Calculated properties

Ga$_{4}$CO$_{4}$ (I$\bar{4}$, #82), +1% strain applied along the [110] axis by r2SCAN (remark: without LO-TO splitting) → highest zone-center phonon 771 cm⁻¹
magnesia (P6$_{3}$mc, #186) by PET-OMat-S (machine-learned potential) (remark: without LO-TO splitting) → highest zone-center phonon 652 cm⁻¹; vs lab value: MgO (rocksalt, Fm-3m): highest zone-centre phonon = 396.5 cm⁻¹ (single crystal, 295 K, infrared reflectance)
Zr3Co4Ge4 (Immm), -2.4% biaxial strain in the (001) plane, other dimensions held by PBEsol (remark: without LO-TO splitting) → highest zone-center phonon 338 cm⁻¹
Sc$_{4}$Sb$_{2}$AsTe (Cmmm, #65), at the lattice parameters of Sc$_{4}$Bi$_{2}$AsTe by r2SCAN (remark: without LO-TO splitting) → highest zone-center phonon 244 cm⁻¹
SrMoF$_{6}$ (P312, #149) by PBEsol (remark: without LO-TO splitting) → highest zone-center phonon 608 cm⁻¹
Ta2Ti2C3 (R3m) by PET-MAD-S 1.6 (machine-learned potential) (remark: without LO-TO splitting) → highest zone-center phonon 687 cm⁻¹
Cr2Co (Fd-3m), -0.5% biaxial strain in the (111) plane by r2SCAN (remark: without LO-TO splitting) → highest zone-center phonon 314 cm⁻¹
dinickel germanide (P6$_{3}$/mmc, #194), -0.5% equibiaxial strain in (11$\bar{2}$0) by PBEsol (remark: without LO-TO splitting) → highest zone-center phonon 301 cm⁻¹
Cu$_{2}$HfSe$_{3}$ (P2$_{1}$/m, #11) by r2SCAN (remark: without LO-TO splitting) → highest zone-center phonon 254 cm⁻¹
antimonselite (antimony(III) selenide) by PET-OMat-S+D3(BJ) (machine-learned potential) (remark: without LO-TO splitting) → highest zone-center phonon 214 cm⁻¹; vs lab value: highest zone-centre phonon = 213.3 cm⁻¹ (orthorhombic Pbnm, single crystal, Raman spectroscopy)
D022-MgAl$_{3}$ by HISS (remark: without LO-TO splitting) → highest zone-center phonon 312 cm⁻¹
CoPt3 (R-3m) by EAM (force field) (remark: without LO-TO splitting) → highest zone-center phonon 246 cm⁻¹